First-principles data

Q: What does r²SCAN give for Pb$_5$Hg$_7$Au$_2$Nb$_2$S$_4$(001) surface (Pm, no. 6) (another cut)?
A: The surface energy is 0.28 J/m2.

Task: estimate the r2SCAN+U result for the (103) facet of nickel titanium oxide (Ni$_4$TiO$_6$) (Fddd, no. 70).
Answer: surface energy 1.01 J/m2

Task: estimate the HSE06 result for ordered Ge$_{0.2}$Si$_{0.8}$C (P2$_1$, no. 4).
Answer: calculated band gap 3.22 eV

Q: What does r²SCAN give for hafnium titanium oxide (Hf$_2$TiO$_6$) (P2$_1$/c, no. 14)?
A: The magnetic moment is 0.00 μB/atom.

Task: estimate the r2SCAN+rVV10 result for the (010) surface of Cd3BeTe4 (Pmn21).
Answer: surface energy 0.36 J/m2

Q: What does r2SCAN, with the LDA for the positron give for vanadium oxide (V$_8$O$_7$) (Fm$\bar{3}$m, no. 225)?
A: The positron lifetime in the perfect crystal is 113 ps.

Q: What does r2SCAN+U, scaled to measurement give for CaPb2O2Br2 (Pnma)?
A: The energy of Mn²⁺'s emission from r2SCAN+U is 2.16 eV.

Task: estimate the r2SCAN+U result for MnFeVSb$_2$P$_6$O$_{24}$ (R3, no. 146).
Answer: formation energy -2.27 eV/atom

Task: estimate the r²SCAN result for CuAl2-type dimolybdenum boride(312) surface.
Answer: work function 4.35 eV

Q: What does r²SCAN give for boron monoarsenide(10$\bar{1}$6) surface (P6$_3$mc, no. 186)?
A: The surface energy is 1.65 J/m2.

Task: estimate the r²SCAN result for niobium molybdenum boride (Nb$_2$MoB$_6$) (P6/mmm, no. 191).
Answer: density 7.04 g/cm³, energy above competing phases 70 meV/atom, cohesive energy 6.78 eV/atom and states at Fermi level 0.32 per eV per atom

Q: What does r²SCAN give for Be$_3$N$_4$Te (I$\bar{4}$2m, no. 121)?
A: The volume is 9.1 Å³/atom.

Task: estimate the r2SCAN+rVV10 result for K2TcO3F3 (P3m1).
Answer: density 3.64 g/cm³ and cohesive energy 4.55 eV/atom

Task: estimate the r²SCAN result for interstitial He in TiV2O7 (Pa-3).
Answer: binding energy of one added He atom -0.15 eV, volume that one added He atom takes up -12.6 Å³ and change of the cell's net moment with one He atom added 0.00 μB

Task: estimate the HSE06+D3 result for ordered W$_{0.75}$Mo$_{0.25}$Se$_2$ (P$\bar{6}$m2, no. 187).
Answer: formation energy -0.67 eV/atom

Task: estimate the r²SCAN result for Ca3MgS4 (R-3m).
Answer: density 2.62 g/cm³, energy above competing phases 23 meV/atom and cohesive energy 4.71 eV/atom

Task: estimate the r2SCAN+rVV10 result for RuPtP$_8$F$_{24}$(111) surface (C2, no. 5).
Answer: surface energy 0.07 J/m2

Task: estimate the r²SCAN result for lithium strontium iridium oxide (LiSr$_2$IrO$_6$) (I4/m, no. 87).
Answer: energy to give off O2 0.93 eV per molecule

Q: What does r2SCAN+U+rVV10 give for red copper oxide(100) surface (P2$_1$/m, no. 11)?
A: The ionization potential is 4.87 eV.
As measured, Cu2O (Pn-3m) has an ionisation energy of 5.4 eV.

Task: estimate the r²SCAN result for the (10-11) surface of MgPt3Al4 (R-3m).
Answer: work function 3.85 eV

Q: What does HSE06 give for scandium orthovanadate (Cmcm, no. 63)?
A: The calculated least direct gap is 4.71 eV, the density is 3.39 g/cm³ and the energy above competing phases is -25 meV/atom.
When ScVO4 (I41/amd) is measured, the optical gap is 3.49 eV (77 K, lowest band of the luminescence excitation spectrum) and the density is 3600 kg/m³.

Q: What does r²SCAN give for Lu$_2$TeSIBr(001) surface (P2$_1$/m, no. 11)?
A: The surface energy is 0.01 J/m2.

Q: What does r2SCAN+U give for bismuth vanadium oxide (BiVO$_3$) (P2$_1$/c, no. 14)?
A: The largest atomic moment is 1.53 μB, the magnetisation is 0.00 T and the lead of parallel spins over the best other order is -2 meV per magnetic atom.

Task: estimate the HSE06 result for neodymium copper antimonide (Nd$_3$Cu$_3$Sb$_4$) (I$\bar{4}$3d, no. 220) (remark: 4f levels left out).
Answer: calculated band gap 0.47 eV